DFT results

Calculations on hafnium sulfide (HfS2) (Pa-3) with HSE03 yield a computed Eg of 1.10 eV. Measurements on HfS2 (P-3m1) find a band gap of 1.96 eV (n-type).
With PW91, we obtain for In4AlP5 (I-4) a computed Eg of 0.93 eV. As measured, Al0.2In0.8P (P63mc) has a band gap of 1.8 eV (nanostructure, 300 K, broad cathodoluminescence peak assigned to the shell).
Calculations on lithium calcium fluoride (LiCaF3) (Pm-3m) with HSE06@PBE yield a computed Eg of 8.95 eV.
Calculations on zinc-blende MgO with HSE06@PBE yield a computed Eg of 5.21 eV. Experiment gives MgO (phase not stated) a band gap of 7.8 eV (bulk value, approximate).
Calculations on strontium hafnium zirconium oxide (Sr3Hf2ZrO9) (P4/mmm) (+1.5% (001) biaxial strain) with DFT (PBEsol) yield a computed Eg of 3.34 eV.
Calculations on GeSb2SeTe3 (R3m) (-2.25% uniaxial strain along [11-20]) with optB88-vdW yield a computed Eg of 0.20 eV.
With revPBE+D3(BJ), we obtain for Li2ClBr (P3m1) ((0001) in-plane biaxial strain of +2%, no out-of-plane cell relaxation) a computed Eg of 5.51 eV.
Calculations on copper tungsten sulfide (Cu2WS4) (P-42m) (+3% (001) biaxial strain) with DFT-LDA yield a computed Eg of 1.13 eV. Measurements on Cu2WS4 (I-42m) find an optical gap of 2.1 eV (roughly, at an unstated temperature, by diffuse reflectance, on a powder).
Calculations on half-Heusler HfNiSi (uniaxial strain ∥ [001]: +0.75%) with GW (G₀W₀@PBEsol) yield a computed Eg of 1.22 eV.
With MS2, we obtain for WTaS2Se2 (P-6m2) a computed Eg of 0.00 eV.
With r2SCAN+D4, we obtain for cadmium sulfide (CdS5) (Pmn21) a computed Eg of 1.16 eV.
Calculations on SnSi2O6 (C2) (at a pressure of 4 GPa) with AM05 yield a computed Eg of 3.23 eV.
With HSEsol, we obtain for cubic perovskite BaZrO3 (applied [001]–[110] shear of +2.25%) a computed Eg of 4.50 eV. Experimentally, unstrained BaZrO3 (cubic perovskite, Pm-3m) has a band gap of 4.76 eV (UV-visible transmittance).
With DFT-LDA, we obtain for vacancy-ordered double perovskite Cs2SnI6 (uniaxial strain ∥ [001]: -1%) a computed Eg of 0.00 eV.
Calculations on rhombohedral BaTiO3 (R3m) (-4.5% uniaxial strain along [0001], other dimensions held) with PW91 yield a computed Eg of 2.15 eV. In experiments on BaTiO3 (P4mm), the band gap is 3.3 eV (n-type).
With GW (G₀W₀@PBE), we obtain for Ga2Al2P3As (Amm2) a computed Eg of 1.99 eV.
Calculations on CoNi3Ge2Si2 (Pm) with SCAN yield a computed Eg of 0.00 eV.
Calculations on NaHgAs3O6 (R3) with DFT (PBEsol) yield a computed Eg of 1.52 eV.
With optB88-vdW, we obtain for gold aluminum telluride (AuAlTe2) (P3m1) a computed Eg of 0.00 eV.
With r2SCAN+rVV10, we obtain for Sn2Si4C5Ge (Cm) (applied [010]–[100] shear of +2.25%) a computed Eg of 0.19 eV.
With PBE0@PBE, we obtain for InGaAlP3 (Imm2) (-1% biaxial strain in the (001) plane) a computed Eg of 2.82 eV.
Calculations on an atomically thin sheet of Zn2NCl with PBE0@PBE yield a computed Eg of 2.42 eV.
Calculations on hafnium zirconium niobium oxide (Hf2ZrNbO8) (P-4m2) with DFT-LDA yield a computed Eg of 0.00 eV.
With HSE06@PBE, we obtain for matlockite (PbFCl) (P4/nmm) a computed Eg of 4.43 eV. Measurements on it find a band gap of 5.2 eV (single crystal, reflection spectroscopy).
With HSE06@PBE, we obtain for Al4Se3S (P3m1) a computed Eg of 1.88 eV.
Calculations on niobium molybdenum selenide (NbMo2Se4) (C2/m) with DFT (PBE) yield a computed Eg of 0.00 eV.
With DFT (PBE), we obtain for LiNiAl2 (Fm-3m) (at 8 GPa) a computed Eg of 0.00 eV.
With HSE06@PBE, we obtain for lithium bismuth oxide (LiBiO3) (R-3) a computed Eg of 2.45 eV. Experimentally, LiBiO3 (Pccn) has an optical gap of 1.8 eV (diffuse reflectance).
With r2SCAN+D4, we obtain for BiSb3Te6 (Pm) (uniaxial strain ∥ [010]: -1%) (remark: doubtful: so small a gap may close between the k-points) a computed Eg of 0.09 eV. In the lab, unstrained BiSb3Te6 (alloy, R-3m) shows a band gap of 0.17 eV (FTIR absorption edge).
Calculations on Cu3TaTe3Se (R3m) (-2.4% (10-10) biaxial strain) with r2SCAN0 yield a computed Eg of 2.40 eV.
With rSCAN, we obtain for cesium zinc bromide (Cs3ZnBr5) (I4/mcm) a computed Eg of 4.22 eV.
Calculations on GeSi3O8 (C2/m) (-2.4% biaxial strain in the (001) plane) with r2SCAN meta-GGA yield a computed Eg of 5.25 eV.